Relaxed structures from a DFT study of Ir on As's site in As2Se3 (P21/c)

They can include metastable forms and reference structures, such as a clean host or a free molecule. Learned potentials proposed many of the starting structures, and made any amorphous part.

A periodic cell (As23IrSe36), relaxed in r2SCAN+rVV10 with forces of up to 0.11 eV/Å left:
60
Lattice="0 9.9959 0 0.1042 0 12.0943 12.9675 0 0.0064" pbc="T T T"
As 3.749 6.704 0.222
As 8.148 6.76 0.238
As 12.418 6.706 0.25
Se 0.139 8.804 1.176
Se 4.419 8.79 1.188
Se 8.728 8.876 1.185
Se 6.28 2.104 1.446
Se 10.614 2.198 1.364
Se 1.894 2.055 1.529
Se 2.237 5.944 1.975
Se 6.63 5.959 1.974
Se 10.867 6.03 2.03
As 10.408 8.268 2.832
As 1.659 8.099 2.917
As 5.968 8.082 2.903
As 9.258 3.299 3.085
As 0.343 3.018 3.233
As 4.835 3.103 3.158
Se 12.552 0.882 4.122
Se 4.25 0.957 4.097
Se 8.903 1.069 4.123
Se 4.578 7.035 4.626
Se 0.187 7.172 4.631
Se 9.05 7.584 4.723
Se 6.468 3.784 4.845
Se 10.73 3.722 4.93
Se 1.976 3.764 4.874
As 7.095 1.668 5.733
Ir 10.772 1.41 5.778
As 2.721 1.725 5.852
As 5.979 8.223 6.246
As 1.645 8.29 6.269
As 10.347 8.874 6.398
Se 10.995 6.551 7.13
Se 2.301 6.177 7.216
Se 6.692 6.165 7.244
Se 12.535 2.201 7.3
Se 8.777 2.58 7.279
Se 4.162 2.919 7.447
Se 4.475 9.016 7.986
Se 0.25 9.04 8.113
Se 8.678 9.146 8.121
As 3.857 6.877 8.93
As 8.255 6.908 8.935
As 12.521 6.854 8.937
As 7.143 1.83 9.191
As 2.81 1.921 9.22
As 11.354 1.679 9.308
Se 10.856 3.951 10.018
Se 6.572 4.032 10.052
Se 2.223 4.04 10.206
Se 2.466 7.887 10.672
Se 6.801 7.855 10.677
Se 11.14 7.871 10.697
Se 0.099 1.135 10.935
Se 4.443 1.17 10.856
Se 8.588 1.212 10.978
As 5.059 3.263 11.839
As 9.314 3.358 11.81
As 0.665 3.231 11.919

A periodic cell (As23IrSe36, charge +2), relaxed in r2SCAN+rVV10 with forces of up to 0.15 eV/Å left:
60
Lattice="0 9.9959 0 0.1042 0 12.0943 12.9675 0 0.0064" pbc="T T T"
As 3.755 6.72 0.217
As 12.412 6.766 0.232
As 8.095 6.758 0.25
Se 0.105 8.842 1.195
Se 4.383 8.822 1.183
Se 8.727 8.872 1.186
Se 10.632 2.242 1.377
Se 1.899 2.058 1.545
Se 6.341 2.216 1.454
Se 2.212 5.933 1.928
Se 6.599 5.984 2
Se 10.874 6.011 1.991
As 1.69 8.102 2.85
As 10.379 8.229 2.829
As 5.925 8.124 2.896
As 4.86 3.181 3.164
As 9.348 3.368 3.15
As 0.31 2.964 3.274
Se 8.85 1.1 4.05
Se 12.554 0.763 4.057
Se 4.297 1.002 4.064
Se 4.535 7.034 4.611
Se 0.284 7.123 4.601
Se 8.934 7.45 4.658
Se 6.497 3.823 4.864
Se 10.857 3.588 5.027
Se 1.909 3.703 4.964
Ir 10.701 1.184 5.734
As 7.067 1.673 5.703
As 2.816 1.702 5.866
As 1.879 8.203 6.058
As 5.945 8.225 6.237
As 10.072 8.818 6.314
Se 11.055 6.767 7.112
Se 12.519 1.45 7.305
Se 8.807 2.473 7.272
Se 2.228 6.192 7.268
Se 6.586 6.157 7.267
Se 4.238 2.943 7.444
Se 4.429 9.03 7.97
Se 8.533 9.124 8.128
Se 0.642 9.331 8.092
As 3.851 6.897 8.951
As 8.15 6.886 8.96
As 12.494 7.251 8.962
As 7.132 1.822 9.208
As 2.895 1.958 9.228
As 11.226 1.55 9.521
Se 10.922 3.912 9.916
Se 6.612 4.05 10.039
Se 2.231 4.048 10.224
Se 2.463 7.914 10.682
Se 6.75 7.875 10.703
Se 11.056 8.02 10.72
Se 4.508 1.21 10.872
Se 13.042 1.127 11.021
Se 8.603 1.248 11.017
As 5.088 3.329 11.841
As 9.363 3.417 11.776
As 0.68 3.258 11.95

A periodic cell (As23IrSe36, charge +2, atomic moments summing to 1.3 μB), relaxed in r2SCAN+rVV10 with forces of up to 0.32 eV/Å left:
60
Lattice="0 9.9959 0 0.1042 0 12.0943 12.9675 0 0.0064" pbc="T T T"
As 3.74 6.692 0.236
As 8.133 6.769 0.241
As 12.439 6.751 0.255
Se 0.151 8.835 1.21
Se 4.392 8.792 1.184
Se 8.735 8.882 1.181
Se 10.644 2.271 1.33
Se 1.85 2.103 1.523
Se 6.324 2.177 1.458
Se 2.215 5.922 1.98
Se 6.637 5.976 1.99
Se 10.881 6.034 2.026
As 10.389 8.258 2.835
As 1.698 8.079 2.92
As 5.947 8.102 2.897
As 9.291 3.351 3.062
As 4.859 3.17 3.163
As 0.302 2.873 3.319
Se 8.88 1.089 4.029
Se 12.554 0.717 4.128
Se 4.261 0.996 4.057
Se 4.565 7.025 4.612
Se 0.219 7.164 4.645
Se 8.965 7.543 4.691
Se 10.866 3.639 4.903
Se 6.486 3.817 4.858
Se 1.864 3.704 4.964
Ir 10.736 1.304 5.729
As 7.095 1.673 5.687
As 2.786 1.68 5.859
As 1.76 8.239 6.222
As 5.947 8.227 6.241
As 10.155 8.86 6.362
Se 11.012 6.706 7.131
Se 8.807 2.543 7.221
Se 2.301 6.142 7.241
Se 12.522 1.825 7.315
Se 6.644 6.176 7.259
Se 4.202 2.929 7.43
Se 4.434 9.013 7.989
Se 8.566 9.171 8.135
Se 0.483 9.099 8.158
As 3.863 6.87 8.953
As 8.198 6.924 8.954
As 12.526 6.983 8.97
As 7.088 1.846 9.229
As 2.889 1.926 9.227
As 11.235 1.614 9.397
Se 10.872 3.946 9.916
Se 6.608 4.087 10.062
Se 2.251 4.022 10.226
Se 2.456 7.878 10.69
Se 6.768 7.872 10.699
Se 11.128 7.942 10.717
Se 4.594 1.205 10.817
Se 13.011 1.131 10.961
Se 8.579 1.245 10.997
As 9.315 3.424 11.746
As 0.628 3.261 11.89
As 5.099 3.333 11.853

A periodic cell (As23IrSe36, charge +4), relaxed in r2SCAN+rVV10 with forces of up to 0.20 eV/Å left:
60
Lattice="0 9.9959 0 0.1042 0 12.0943 12.9675 0 0.0064" pbc="T T T"
As 3.782 6.726 0.202
As 8.079 6.769 0.224
As 12.418 6.777 0.205
Se 0.136 8.831 1.205
Se 4.393 8.828 1.173
Se 8.717 8.866 1.17
Se 10.647 2.278 1.32
Se 6.344 2.253 1.514
Se 1.724 2.261 1.568
Se 2.241 5.904 1.905
Se 6.587 5.992 1.98
Se 10.884 6.006 1.961
As 1.762 8.063 2.821
As 10.341 8.197 2.821
As 5.924 8.127 2.899
As 9.362 3.305 3.095
As 4.884 3.215 3.234
As 0.274 2.605 3.528
Se 8.889 1.043 3.993
Se 12.545 0.43 4.139
Se 4.265 1.028 4.086
Se 4.545 7.028 4.621
Se 0.316 7.109 4.57
Se 8.902 7.451 4.652
Se 11.075 3.444 4.892
Se 6.548 3.804 4.899
Se 1.748 3.635 5.108
Ir 10.746 1.104 5.68
As 7.146 1.648 5.691
As 2.839 1.642 5.931
As 1.928 8.146 6.04
As 5.941 8.235 6.241
As 10.007 8.806 6.336
Se 11.074 6.796 7.067
Se 8.919 2.468 7.159
Se 2.212 6.173 7.296
Se 6.625 6.179 7.262
Se 12.49 1.351 7.372
Se 4.183 2.988 7.472
Se 4.417 9.038 7.966
Se 0.664 9.297 8.109
Se 8.51 9.191 8.154
As 3.871 6.904 8.952
As 8.168 6.936 8.954
As 12.467 7.233 8.964
As 7.022 1.92 9.272
As 2.88 1.997 9.274
As 11.124 1.495 9.538
Se 10.907 3.88 9.888
Se 6.609 4.165 10.107
Se 2.217 4.064 10.311
Se 2.479 7.917 10.678
Se 6.74 7.904 10.686
Se 11.058 8.05 10.726
Se 4.666 1.284 10.8
Se 8.516 1.273 11.033
Se 12.946 1.122 11.056
As 9.326 3.453 11.724
As 0.481 3.317 11.866
As 5.133 3.402 11.908

A periodic cell (As23IrSe36, charge -2), relaxed in r2SCAN+rVV10 with forces of up to 0.24 eV/Å left:
60
Lattice="0 9.9959 0 0.1042 0 12.0943 12.9675 0 0.0064" pbc="T T T"
As 3.775 6.723 0.239
As 12.349 6.64 0.275
As 8.189 6.783 0.265
Se 10.566 2.136 1.109
Se 0.117 8.772 1.135
Se 8.658 8.964 1.126
Se 4.44 8.815 1.208
Se 6.273 2.151 1.437
Se 2.03 2.078 1.486
Se 2.264 5.963 1.985
Se 6.664 5.968 2.016
Se 10.774 6.103 2.012
As 10.326 8.499 2.826
As 1.616 8.133 2.902
As 6.011 8.113 2.91
As 9.282 3.061 2.993
As 0.382 2.938 3.18
As 5.068 3.119 3.369
Se 12.841 0.743 4.038
Se 9.09 0.857 4.024
Se 4.377 0.975 4.219
Se 4.608 7.112 4.646
Se 0.162 7.186 4.63
Se 10.899 3.567 4.702
Se 9.055 7.6 4.706
Se 1.955 3.755 4.859
Se 6.777 3.748 4.989
Ir 10.928 1.272 5.654
As 2.706 1.716 5.841
As 1.62 8.324 6.265
As 6.012 8.311 6.263
As 10.347 8.871 6.396
As 7.079 1.828 6.492
Se 10.979 6.521 7.116
Se 9.299 2.191 7.215
Se 2.325 6.218 7.199
Se 6.705 6.222 7.237
Se 12.652 2.119 7.278
Se 4.041 2.985 7.489
Se 4.457 9.077 7.994
Se 0.223 9.015 8.136
Se 8.707 9.18 8.177
As 12.498 6.806 8.933
As 3.88 6.921 8.923
As 8.284 6.897 8.934
As 6.551 1.937 9.12
As 11.409 1.697 9.298
As 2.634 1.988 9.271
Se 10.952 3.979 9.978
Se 6.22 4.118 10.034
Se 2.154 4.131 10.231
Se 8.362 1.352 10.72
Se 6.82 7.834 10.668
Se 11.117 7.84 10.687
Se 2.467 7.885 10.68
Se 0.203 1.165 10.915
Se 4.186 1.204 10.976
As 9.273 3.382 11.646
As 0.679 3.235 12.003
As 4.859 3.29 11.966

A periodic cell (As23IrSe36, charge -4), relaxed in r2SCAN+rVV10 with forces of up to 0.11 eV/Å left:
60
Lattice="0 9.9959 0 0.1042 0 12.0943 12.9675 0 0.0064" pbc="T T T"
As 12.161 6.645 0.029
As 9.144 3.267 0.064
As 3.734 6.783 0.115
As 8.018 6.731 0.199
Se 12.902 8.696 1.1
Se 4.293 8.852 1.177
Se 1.979 1.949 1.269
Se 6.508 1.896 1.34
Se 8.676 8.785 1.262
Se 10.629 2.004 1.59
Se 2.188 5.904 1.78
Se 6.434 5.931 1.817
Se 10.73 5.784 1.957
As 1.514 8.053 2.788
As 10.254 7.929 2.913
As 5.88 8.188 2.873
As 0.586 2.847 3.04
As 4.961 2.634 3.135
As 9.589 3.003 3.569
Se 12.933 0.693 3.922
Se 4.649 0.528 4.124
Se 8.699 0.854 4.328
Se 2.317 3.683 4.54
Se 0.164 7.019 4.537
Se 4.559 7.035 4.578
Se 8.875 6.985 4.685
Se 6.381 3.71 4.819
Se 11.204 3.436 5.269
As 2.255 1.678 5.857
As 7.083 1.709 5.908
As 1.574 8.416 6.043
Ir 12.841 1.765 6.141
As 5.968 8.223 6.183
As 10.322 8.277 6.219
Se 2.107 6.347 7.175
Se 6.627 6.173 7.255
Se 11.029 6.246 7.322
Se 3.754 2.952 7.467
Se 8.527 2.996 7.476
Se 0.14 9.686 7.51
Se 4.435 9.086 7.869
Se 8.766 9.097 7.926
Se 0.131 3.362 7.969
As 3.732 6.993 8.84
As 8.207 6.967 8.93
As 12.508 7.065 9.021
As 7.176 2.021 9.232
As 2.484 2.133 9.304
As 11.378 2.354 9.258
Se 6.567 4.11 10.242
Se 2.287 4.237 10.463
Se 10.745 4.349 10.508
Se 2.41 8.025 10.598
Se 6.773 7.979 10.633
Se 10.978 8.034 10.63
Se 4.364 1.222 10.782
Se 8.797 1.262 10.89
Se 12.778 1.318 10.954
As 5.102 3.137 11.969
As 0.639 3.318 12

A periodic cell (As23IrSe36, charge -3, atomic moments summing to 0.7 μB), relaxed in r2SCAN+rVV10 with forces of up to 0.10 eV/Å left:
60
Lattice="0 9.9959 0 0.1042 0 12.0943 12.9675 0 0.0064" pbc="T T T"
As 3.796 6.728 0.258
As 12.353 6.667 0.273
As 8.22 6.778 0.25
Se 10.565 2.119 1.131
Se 0.166 8.79 1.133
Se 8.623 8.962 1.129
Se 4.473 8.813 1.218
Se 6.207 2.13 1.438
Se 1.991 2.098 1.484
Se 6.678 5.944 1.994
Se 2.276 5.956 1.998
Se 10.809 6.142 2.022
As 10.303 8.546 2.838
As 1.619 8.124 2.92
As 6.057 8.085 2.909
As 9.265 3.077 2.979
As 0.306 2.981 3.175
As 4.99 3.108 3.357
Se 12.802 0.783 4.04
Se 9.059 0.883 4.026
Se 4.288 0.963 4.207
Se 10.865 3.701 4.641
Se 4.649 7.092 4.65
Se 0.143 7.182 4.649
Se 9.121 7.66 4.733
Se 1.894 3.768 4.861
Se 6.687 3.722 4.981
Ir 10.887 1.335 5.642
As 2.621 1.71 5.832
As 1.624 8.292 6.281
As 6.081 8.284 6.252
As 10.529 8.98 6.385
As 7.061 1.811 6.505
Se 9.258 2.298 7.183
Se 2.368 6.19 7.205
Se 6.788 6.206 7.228
Se 11.065 6.212 7.206
Se 12.587 2.227 7.286
Se 3.996 2.943 7.477
Se 4.514 9.053 7.981
Se 0.234 8.963 8.139
Se 8.784 9.182 8.12
As 12.515 6.724 8.944
As 3.924 6.91 8.921
As 8.415 6.909 8.886
As 6.554 1.895 9.137
As 11.358 1.723 9.275
As 2.585 1.953 9.256
Se 10.863 3.987 10.002
Se 6.211 4.079 10.034
Se 2.119 4.104 10.207
Se 6.874 7.793 10.631
Se 8.351 1.312 10.738
Se 11.124 7.845 10.682
Se 2.509 7.881 10.674
Se 0.142 1.164 10.908
Se 4.142 1.175 10.964
As 9.244 3.345 11.688
As 4.81 3.264 11.949
As 0.642 3.233 11.991

A periodic cell (As23IrSe36, charge -1, atomic moments summing to 0.7 μB), relaxed in r2SCAN+rVV10 with forces of up to 0.16 eV/Å left:
60
Lattice="0 9.9959 0 0.1042 0 12.0943 12.9675 0 0.0064" pbc="T T T"
As 3.753 6.713 0.245
As 8.166 6.752 0.233
As 12.412 6.731 0.267
Se 0.174 8.828 1.184
Se 4.431 8.791 1.211
Se 8.689 8.869 1.201
Se 6.247 2.072 1.431
Se 10.607 2.176 1.374
Se 1.839 2.079 1.536
Se 2.233 5.949 1.998
Se 6.622 5.922 1.954
Se 10.887 6.061 2.057
As 5.996 8.043 2.904
As 10.39 8.299 2.854
As 1.64 8.099 2.953
As 4.802 3.081 3.143
As 9.223 3.322 3.055
As 0.281 3.071 3.236
Se 4.193 0.945 4.089
Se 12.531 0.924 4.132
Se 8.869 1.091 4.098
Se 4.595 7.014 4.635
Se 0.15 7.162 4.668
Se 6.419 3.78 4.834
Se 9.091 7.666 4.754
Se 1.94 3.779 4.875
Se 10.676 3.846 4.861
As 7.077 1.665 5.715
Ir 10.716 1.446 5.774
As 2.66 1.727 5.843
As 6.016 8.209 6.236
As 1.616 8.282 6.299
As 10.524 8.98 6.395
Se 8.766 2.616 7.234
Se 2.313 6.172 7.232
Se 6.763 6.171 7.237
Se 12.497 2.264 7.298
Se 11.037 6.25 7.253
Se 4.126 2.897 7.434
Se 4.507 9.003 7.981
Se 0.215 8.986 8.14
Se 8.772 9.159 8.08
As 3.873 6.877 8.938
As 8.38 6.916 8.896
As 12.517 6.758 8.972
As 7.168 1.795 9.152
As 2.782 1.902 9.216
As 11.334 1.696 9.289
Se 6.569 3.992 10.034
Se 10.796 3.955 10.022
Se 2.192 4.026 10.195
Se 6.854 7.823 10.647
Se 2.486 7.896 10.678
Se 11.126 7.865 10.716
Se 4.417 1.144 10.844
Se 13.04 1.138 10.933
Se 8.579 1.175 10.962
As 5.041 3.245 11.811
As 9.298 3.32 11.822
As 0.625 3.237 11.912

A periodic cell (As23IrSe36, charge +1, atomic moments summing to 0.7 μB), relaxed in r2SCAN+rVV10 with forces of up to 0.22 eV/Å left:
60
Lattice="0 9.9959 0 0.1042 0 12.0943 12.9675 0 0.0064" pbc="T T T"
As 3.745 6.692 0.238
As 8.143 6.764 0.25
As 12.435 6.721 0.264
Se 0.139 8.819 1.193
Se 4.397 8.791 1.19
Se 8.748 8.884 1.179
Se 6.31 2.165 1.444
Se 10.624 2.238 1.355
Se 1.88 2.052 1.533
Se 2.223 5.937 1.987
Se 6.64 5.976 1.996
Se 10.875 6.033 2.037
As 10.414 8.273 2.832
As 1.67 8.099 2.92
As 5.956 8.105 2.9
As 9.282 3.354 3.087
As 0.318 3.003 3.247
As 4.841 3.147 3.153
Se 12.54 0.839 4.082
Se 4.261 0.982 4.066
Se 8.858 1.098 4.066
Se 4.571 7.036 4.616
Se 0.21 7.167 4.646
Se 8.99 7.556 4.692
Se 1.926 3.725 4.928
Se 10.772 3.692 4.945
Se 6.465 3.813 4.851
As 7.066 1.675 5.704
Ir 10.715 1.334 5.751
As 2.767 1.697 5.854
As 5.96 8.227 6.246
As 1.739 8.258 6.223
As 10.195 8.87 6.358
Se 11.008 6.679 7.134
Se 2.317 6.156 7.227
Se 12.522 1.846 7.284
Se 8.776 2.547 7.256
Se 6.653 6.169 7.257
Se 4.203 2.92 7.433
Se 4.452 9.012 7.993
Se 8.596 9.15 8.133
Se 0.455 9.088 8.154
As 3.865 6.869 8.949
As 8.207 6.908 8.956
As 12.53 6.954 8.962
As 7.129 1.827 9.196
As 2.868 1.919 9.218
As 11.279 1.621 9.392
Se 10.894 3.939 9.938
Se 6.586 4.046 10.04
Se 2.235 4.025 10.203
Se 2.461 7.872 10.689
Se 6.782 7.864 10.702
Se 11.134 7.91 10.715
Se 4.499 1.182 10.857
Se 13.047 1.123 10.953
Se 8.6 1.241 10.988
As 5.068 3.3 11.835
As 9.335 3.401 11.77
As 0.672 3.233 11.916

A periodic cell (As23IrSe36, charge +3, atomic moments summing to 0.7 μB), relaxed in r2SCAN+rVV10 with forces of up to 0.15 eV/Å left:
60
Lattice="0 9.9959 0 0.1042 0 12.0943 12.9675 0 0.0064" pbc="T T T"
As 3.742 6.715 0.209
As 8.082 6.764 0.246
As 12.402 6.777 0.222
Se 0.11 8.834 1.213
Se 4.367 8.813 1.184
Se 8.711 8.869 1.193
Se 10.66 2.274 1.357
Se 1.864 2.108 1.531
Se 6.345 2.234 1.488
Se 2.204 5.904 1.914
Se 6.586 5.982 1.995
Se 10.866 6.006 1.983
As 1.708 8.062 2.85
As 10.355 8.212 2.836
As 5.912 8.119 2.897
As 9.357 3.352 3.125
As 4.869 3.201 3.203
As 0.294 2.803 3.369
Se 8.887 1.078 4.011
Se 12.601 0.611 4.116
Se 4.282 1.01 4.062
Se 4.527 7.016 4.615
Se 0.291 7.085 4.597
Se 8.909 7.444 4.664
Se 6.524 3.807 4.888
Se 10.967 3.529 4.974
Se 1.846 3.666 5.015
Ir 10.727 1.148 5.713
As 7.113 1.648 5.687
As 2.817 1.662 5.88
As 1.89 8.162 6.049
As 5.931 8.222 6.237
As 10.038 8.812 6.326
Se 11.041 6.78 7.109
Se 8.867 2.443 7.208
Se 2.214 6.172 7.287
Se 6.576 6.165 7.275
Se 12.51 1.396 7.352
Se 4.222 2.943 7.441
Se 4.406 9.037 7.965
Se 8.503 9.15 8.137
Se 0.655 9.309 8.102
As 3.845 6.905 8.957
As 8.141 6.909 8.963
As 12.474 7.254 8.97
As 2.921 1.96 9.247
As 7.046 1.861 9.279
As 11.172 1.528 9.533
Se 10.893 3.905 9.896
Se 6.614 4.115 10.094
Se 2.242 4.035 10.248
Se 2.45 7.922 10.685
Se 6.732 7.886 10.705
Se 11.049 8.049 10.728
Se 4.653 1.232 10.821
Se 12.997 1.121 11.036
Se 8.559 1.259 11.044
As 9.346 3.444 11.759
As 0.625 3.276 11.923
As 5.105 3.369 11.888

A periodic cell (As23IrSe36), relaxed in r2SCAN+rVV10 with forces of up to 0.33 eV/Å left:
60
Lattice="0 9.9959 0 0.1042 0 12.0943 12.9675 0 0.0064" pbc="T T T"
As 3.768 6.758 0.14
As 12.477 6.745 0.157
As 8.117 6.755 0.151
Se 0.104 8.853 1.114
Se 4.445 8.812 1.171
Se 8.8 8.81 1.158
Se 1.769 2.024 1.34
Se 6.295 1.973 1.461
Se 10.605 2.07 1.524
Se 6.596 5.918 1.865
Se 10.957 5.918 1.89
Se 2.237 5.973 1.866
As 1.661 8.114 2.833
As 10.368 8.052 2.85
As 5.999 8.031 2.854
As 0.499 3.018 3.165
As 9.149 3.036 3.24
As 4.941 2.968 3.269
Se 8.568 0.871 4.18
Se 12.939 0.888 4.153
Se 4.355 0.856 4.27
Se 4.613 6.999 4.583
Se 8.971 7.019 4.577
Se 0.28 7.052 4.554
Se 2.172 3.774 4.776
Se 10.684 3.741 4.946
Se 6.489 3.763 4.959
As 2.727 1.74 5.897
As 11.418 1.669 5.921
As 7.199 1.684 5.97
As 1.681 8.244 6.183
As 6.021 8.207 6.19
As 10.394 8.21 6.185
Se 2.336 6.169 7.196
Se 11.029 6.152 7.227
Se 6.717 6.175 7.254
Se 4.105 2.93 7.539
Se 12.666 2.854 7.581
Se 8.7 2.958 7.671
Se 4.516 9.036 7.915
Se 0.187 9.054 7.931
Se 8.866 9.089 7.894
As 3.885 6.919 8.895
As 12.588 6.913 8.915
As 8.275 6.98 8.92
Ir 10.857 2.115 9.126
As 2.666 1.968 9.267
As 7.111 1.988 9.282
Se 2.099 4.091 10.233
Se 6.536 4.075 10.299
Se 10.683 4.204 10.304
Se 11.158 7.912 10.624
Se 2.489 7.971 10.605
Se 6.848 7.992 10.63
Se 12.52 1.343 10.739
Se 9.068 1.351 10.681
Se 4.288 1.18 10.913
As 0.45 3.292 11.86
As 4.962 3.203 11.981
As 9.299 3.363 12.096

A periodic cell (As23IrSe36, charge +2), relaxed in r2SCAN+rVV10 with forces of up to 0.36 eV/Å left:
60
Lattice="0 9.9959 0 0.1042 0 12.0943 12.9675 0 0.0064" pbc="T T T"
As 8.954 3.473 0.027
As 3.901 6.745 0.138
As 8.214 6.907 0.145
As 12.588 6.623 0.203
Se 0.3 8.723 1.097
Se 1.594 1.953 1.196
Se 4.474 8.809 1.211
Se 8.955 8.921 1.192
Se 6.203 2.124 1.52
Se 10.44 2.156 1.51
Se 2.391 5.872 1.843
Se 10.981 5.914 1.889
Se 6.737 6.002 1.854
As 6.126 8.1 2.847
As 10.527 8.088 2.839
As 1.811 7.976 2.855
As 0.362 2.919 3.114
As 4.892 3.115 3.352
As 9.219 3.119 3.406
Se 12.939 0.733 4.073
Se 4.351 0.93 4.218
Se 8.552 0.95 4.214
Se 0.373 6.906 4.539
Se 4.829 7.027 4.618
Se 9.126 7.13 4.615
Se 1.998 3.699 4.772
Se 6.488 3.847 5.048
Se 10.905 3.6 5.132
As 11.337 1.321 5.767
As 2.708 1.672 5.853
As 7.083 1.706 5.998
As 1.855 8.051 6.117
As 10.672 8.189 6.187
As 6.12 8.371 6.195
Se 2.547 6.036 7.199
Se 7.118 6.504 7.322
Se 10.989 6.165 7.367
Se 4.07 2.907 7.507
Se 8.371 3.033 7.774
Se 0.381 8.912 7.845
Se 12.284 2.49 7.878
Se 4.533 9.084 7.892
Se 9.164 9.569 7.855
As 4.06 6.931 8.878
As 12.712 6.859 8.946
As 8.534 7.457 9.038
Ir 10.132 1.812 9.099
As 2.734 1.853 9.241
As 6.617 2.117 9.357
Se 12.337 1.152 9.952
Se 1.906 3.929 10.15
Se 10.377 4.042 10.205
Se 6.189 4.241 10.343
Se 2.589 7.888 10.58
Se 11.391 7.952 10.68
Se 6.907 8.21 10.679
Se 8.492 1.393 10.888
Se 4.3 1.174 10.972
As 0.247 3.113 11.687
As 4.755 3.272 12.083

A periodic cell (As23IrSe36, charge +4), relaxed in r2SCAN+rVV10 with forces of up to 0.11 eV/Å left:
60
Lattice="0 9.9959 0 0.1042 0 12.0943 12.9675 0 0.0064" pbc="T T T"
As 3.953 6.719 0.211
As 8.206 6.915 0.158
As 12.743 6.403 0.367
Se 1.469 2.147 1.121
Se 0.354 8.631 1.065
Se 4.495 8.836 1.207
Se 9.051 8.919 1.152
Se 6.179 2.155 1.529
Se 10.424 2.261 1.451
Se 6.803 6.071 1.934
Se 2.505 5.865 1.984
Se 10.998 5.881 1.987
As 10.603 8.11 2.828
As 1.856 7.998 2.876
As 6.161 8.188 2.864
As 0.23 2.972 3.139
As 4.837 3.139 3.341
As 9.172 3.211 3.348
Se 12.821 0.736 3.969
Se 4.266 0.957 4.18
Se 8.599 1.004 4.193
Se 0.406 6.979 4.578
Se 4.875 7.112 4.637
Se 9.173 7.234 4.651
Se 1.902 3.696 4.77
Se 6.443 3.864 5.039
Se 10.861 3.636 5.068
As 11.186 1.298 5.626
As 2.632 1.662 5.83
As 7.052 1.724 5.959
As 1.898 8.109 6.178
As 10.768 8.19 6.235
As 6.151 8.436 6.239
Se 2.656 6.042 7.138
Se 7.184 6.552 7.329
Se 11.012 6.124 7.363
Se 4.031 2.855 7.493
Se 8.323 3.015 7.754
Se 12.263 2.384 7.904
Se 9.225 9.64 7.877
Se 0.408 8.819 7.959
Se 4.553 9.067 7.955
As 12.876 6.641 8.862
As 4.113 6.885 8.893
Ir 10.087 1.806 9.132
As 8.533 7.553 9.057
As 2.699 1.807 9.236
As 6.578 2.107 9.359
Se 12.277 1.165 9.961
Se 1.929 3.935 10.075
Se 10.245 4.068 10.101
Se 6.174 4.248 10.315
Se 2.601 7.772 10.613
Se 11.478 7.409 10.725
Se 6.878 8.216 10.707
Se 8.439 1.392 10.902
Se 4.303 1.186 10.956
As 0.192 3.213 11.558
As 4.748 3.298 12.065
As 8.972 3.514 12.091

A periodic cell (As23IrSe36, charge -2), relaxed in r2SCAN+rVV10 with forces of up to 0.28 eV/Å left:
60
Lattice="0 9.9959 0 0.1042 0 12.0943 12.9675 0 0.0064" pbc="T T T"
As 12.226 6.778 0.058
As 3.727 6.721 0.166
As 8.205 6.779 0.154
Se 0.018 8.784 1.183
Se 4.395 8.756 1.211
Se 1.908 2.101 1.342
Se 8.585 8.831 1.296
Se 6.331 1.903 1.443
Se 10.775 2.073 1.527
Se 6.554 5.846 1.834
Se 2.176 5.925 1.869
Se 10.798 5.91 1.899
As 5.968 7.921 2.879
As 1.583 8.043 2.889
As 10.224 8.022 2.9
As 0.62 3.099 3.134
As 9.264 3.07 3.168
As 5.004 2.926 3.261
Se 8.706 0.883 4.138
Se 0.085 0.981 4.113
Se 4.351 0.825 4.249
Se 4.548 6.905 4.62
Se 0.169 6.988 4.603
Se 8.82 6.98 4.607
Se 2.303 3.803 4.76
Se 6.576 3.693 4.947
Se 10.746 3.885 4.863
As 11.511 1.799 5.847
As 7.314 1.617 5.936
As 2.734 1.731 5.886
As 5.982 8.102 6.193
As 10.226 8.262 6.18
As 1.342 8.029 6.445
Se 2.498 6.025 7.181
Se 6.622 6.063 7.297
Se 11.023 6.304 7.251
Se 4.198 2.838 7.524
Se 12.745 3.028 7.522
Se 8.877 2.78 7.664
Se 4.519 8.999 7.925
Se 8.658 9.014 7.909
Se 12.274 9.942 7.965
As 12.693 7.634 8.469
As 3.904 6.879 8.914
As 8.227 6.88 8.932
Ir 11.168 1.932 9.145
As 2.696 1.953 9.245
As 7.36 1.793 9.304
Se 2.193 4.11 10.186
Se 10.76 4.137 10.227
Se 6.718 3.9 10.277
Se 2.437 7.89 10.607
Se 9.342 1.141 10.677
Se 6.815 7.897 10.655
Se 10.853 7.923 10.741
Se 12.823 1.324 10.835
Se 4.3 1.121 10.897
As 5.055 3.138 11.929
As 0.577 3.356 11.866
As 9.431 3.232 11.992

A periodic cell (As23IrSe36, charge -4), relaxed in r2SCAN+rVV10:
60
Lattice="0 9.9959 0 0.1042 0 12.0943 12.9675 0 0.0064" pbc="T T T"
As 12.261 6.747 0.109
As 8.171 6.818 0.15
As 3.702 6.652 0.208
Se 0.014 8.777 1.234
Se 4.325 8.754 1.184
Se 8.585 8.902 1.23
Se 2.069 1.988 1.357
Se 6.371 1.97 1.407
Se 10.716 2.068 1.56
Se 6.567 5.927 1.84
Se 2.199 5.898 1.911
Se 10.743 5.955 1.93
As 5.929 8.038 2.845
As 10.219 8.123 2.854
As 1.557 8.121 2.968
As 4.713 2.816 3.136
As 0.604 2.715 3.163
As 9.221 3.049 3.286
Se 0.266 0.653 4.232
Se 4.272 0.723 4.172
Se 8.541 0.898 4.183
Se 0.166 6.951 4.618
Se 4.561 6.957 4.59
Se 8.809 7.137 4.593
Se 2.278 3.688 4.716
Se 6.244 3.74 4.816
Se 10.56 3.946 5.063
As 6.843 1.661 5.787
As 2.4 1.664 5.965
As 10.284 8.343 6.144
As 5.949 8.177 6.186
As 1.372 7.912 6.471
As 11.172 2.011 6.581
Se 2.611 5.923 7.159
Se 6.68 6.138 7.234
Se 10.981 6.36 7.272
Se 8.293 2.917 7.352
Se 0.211 3.026 7.403
Se 4.126 2.765 7.504
Se 4.474 8.989 7.942
Se 8.701 9.106 7.865
Se 12.576 9.885 7.973
As 12.738 7.561 8.508
As 3.945 6.833 8.919
As 8.264 6.977 8.904
Ir 11.555 1.962 9.07
As 2.738 1.895 9.284
As 7.345 1.853 9.255
Se 2.303 4.07 10.224
Se 11.047 4.156 10.151
Se 6.7 3.946 10.26
Se 9.591 1.255 10.38
Se 2.442 7.824 10.594
Se 6.818 7.958 10.622
Se 10.95 7.957 10.781
Se 4.4 1.123 10.881
Se 12.99 1.255 10.991
As 9.598 3.255 11.838
As 5.079 3.159 11.925
As 0.736 3.276 11.946
